First-principles data

At the HSE06@PBE level, Ca$_4$PAsI$_2$ (space group C2/m, monoclinic) shows a calculated energy band gap of 2.40 eV.

At the LDA level, the (010) surface of Nb2O5 (space group Pmmn) (19.3 Å film) shows an ionization energy of 6.03 eV. In experiments on Nb2O5 (phase not stated), the ionisation energy is 7.79 eV.

At the PBE+D3(BJ) level, zirconium molybdate (space group P$\bar{3}$m1, trigonal) shows an average volume per atom of 16.1 Å3/atom. In the lab, ZrMo2O8 (C2/c) shows a volume of 13.00 Å³/atom (diffraction).

At the PBEsol level, w-indium nitride shows an average volume per atom of 15.4 Å3/atom. When it is measured, the volume is 15.39 Å³/atom (diffraction).

At the revPBE level, CaMgF4 (space group P4/mmm) shows a calculated energy band gap of 6.17 eV.

According to HSE06, a neutral selenium vacancy defect (7-fold site) in MnK$_6$Se$_4$ (space group P6$_3$mc, hexagonal) (44-site supercell) has a calculated largest gap near E$_F$ of 1.466 eV, a total spin magnetic moment of the cell of 20 μB and a highest spin magnetic moment among all atomic sites of 4.439 μB.

At the LDA level, a ZnLi(001) slab (space group Fd$\bar{3}$m, cubic) (4.5 Å slab) shows a ⟨d$_{NN}$⟩ of 2.619 Å, a slab thickness between the outermost nuclei of 3.784 Å and a shortest nearest-neighbor distance of 2.514 Å.

At the PBEsol level, a sulfur dopant on a nitrogen site in NbTa$_2$N$_3$ (space group P$\bar{6}$, hexagonal) (substitution level 1/18) (remark: doubtful: it includes the strain energy of another functional's geometry) shows an energy of substitution of 3.83 eV.

According to r²SCAN+rVV10, a gallium dopant on a tin site in SnGeSiN$_4$ (space group P2$_1$/m, monoclinic) (substitution level 1/4) (remark: doubtful: it includes the strain energy of another functional's geometry) has an energy of substitution of -0.23 eV.

At the PBE+D3(BJ) level, MoW3Te8 (space group Pm) shows an a of 6.285 Å, a b-axis length of 3.489 Å and a length of lattice vector c of 13.47 Å.

At the LDA level, SnSi$_3$C$_2$Ge$_2$ (space group P3m1, trigonal) shows an electronic DOS in a window of about ±0.4 eV centered on the Fermi energy of 0.113 states/eV per atom.

According to PBE, AlScCl$_6$ (space group R$\bar{3}$, rhombohedral) has an effective mass of electrons of 1.31 m₀.

According to LDA, the (110) surface of MgV2O6 (space group C2/m) (9.6 Å film) has an E$_{vac}$ − E$_{CBM}$ of 5.15 eV.

According to LDA, an arsenic dopant on a tin site (site 1 of 2) in Sn$_2$HgAg$_5$ (space group Pm, monoclinic) (substitution level 1/8) (remark: doubtful: it includes the strain energy of another functional's geometry) has an energy of substitution of 0.44 eV.

At the PBE level, a NiIrSi$_2$(010) slab (space group Pmc2$_1$, orthorhombic) (17.9 Å slab) shows a specific surface energy of 2.59 J/m2.

At the PBE+D3(BJ) level, a sodium lanthanum oxide(11$\bar{2}$0) slab (space group R$\bar{3}$m, rhombohedral) (7.2 Å slab) shows an E$_{vac}$ − E$_{CBM}$ of 1.23 eV.

According to PET-OMat-S (machine-learned potential), neutral interstitial silicon in GeSi$_2$N$_4$ (space group P2$_1$/m, monoclinic) (28-atom cell, chemical potentials of the pure elements) has an energy of formation of 3.64 eV.

At the PBEsol level, ZnMgGe$_2$O$_6$ (space group R3, rhombohedral) shows a density of 5.575 g/cm3, a ⟨d$_{NN}$⟩ of 1.903 Å, an a of 4.969 Å, a length of lattice vector c of 13.83 Å and an average nearest-neighbor distance around Ge (CN = 6) of 1.912 Å.

At the r2SCAN level, a neutral germanium-on-silicon antisite in Pt$_4$GeSi (space group C2/m, monoclinic) (24-site supercell) shows an electronic DOS in a window of about ±0.4 eV centered on the Fermi energy of 0.245 states/eV per atom.

At the PBEsol level, a Ga$_3$AsBi$_2$(010) slab (space group Imm2, orthorhombic) (6.5 Å slab) shows a work function φ of 4.42 eV.

According to PBE0@PBE, a sheet of brucite MgH2O2 (space group P-3m1) (2 layers) has a calculated energy band gap of 5.69 eV.

At the PBE level, Si$_3$C$_2$Ge (space group C2, monoclinic) shows a shortest nearest-neighbor distance of 1.937 Å.

At the PBE+D3(BJ) level, a monoclinic GaInO$_3$(001) slab (11.8 Å slab) shows an E$_{vac}$ − E$_{CBM}$ of 5.96 eV.

According to r2SCAN, Na4SeS5 (space group Cm) (remark: doubtful) has a harmonic average of the effective mass of holes over crystal directions of 1.707 m₀.